Calculated properties

When MgPb₃S₂Se₂ (No. 166) is calculated with r2SCAN meta-GGA, the calculated band gap is 0.5 eV.
When the (110) surface plane of CuZnBi (No. 216) (6.6 Å thick layer) is calculated with BEEF-vdW, the calculated band gap is 0.0 eV.
When the (100) surface of SrPdZnGa2 (I-4m2) (8.7 Å film) is calculated with HISS, the calculated band gap is 0.0 eV.
We ran HSEsol+SOC on the (010) surface plane of LaBiO₂Se (No. 11) (8.1 Å thick layer) and found that its calculated band gap is 2.7 eV.
We ran HSE06 hybrid DFT on the (100) surface of CaCo2BP (I4mm) (5.4 Å film) and found that its calculated band gap is 0.0 eV.
When the (0001) surface plane of Pd₃AuBi₂Sb₆ (No. 148) (11.1 Å thick layer) is calculated with HSE06 hybrid DFT, the calculated band gap is 0.0 eV.
We ran optB88-vdW on the (100) surface of tetragonal YOCl (P4/nmm) (3.9 Å film) and found that its calculated band gap is 5.2 eV.
When the (010) surface of PbSn5Te6 (C2/m) (13.4 Å film) is calculated with HSE06 hybrid DFT, the calculated band gap is 0.8 eV.
We ran HSE12s on the (100) surface of B19 TiAu (Pmma) (18.4 Å film) and found that its calculated band gap is 0.0 eV.
As measured, Sb2SeTe2 (alloy, R-3m) has a band gap of 0.24 eV (300 K, infrared transmission). When Sb₂SeTe₂ (No. 10) is calculated with vdW-DF3-opt2 (remark: doubtful: the gap is so narrow that the bands may be crossed or inverted), the calculated band gap is 0.0 eV.
When a film with its surfaces parallel to the (110) planes of ScSbSe (~11 Å thick, indexed on the ordered crystal's axes, outermost Sc replaced by In) is calculated with r2SCAN meta-GGA, the calculated band gap is 0.0 eV.
When the (001) surface plane of Nb₂Ni₇ (No. 12) (5.9 Å thick layer) is calculated with HSE06 hybrid DFT, the calculated band gap is 0.0 eV.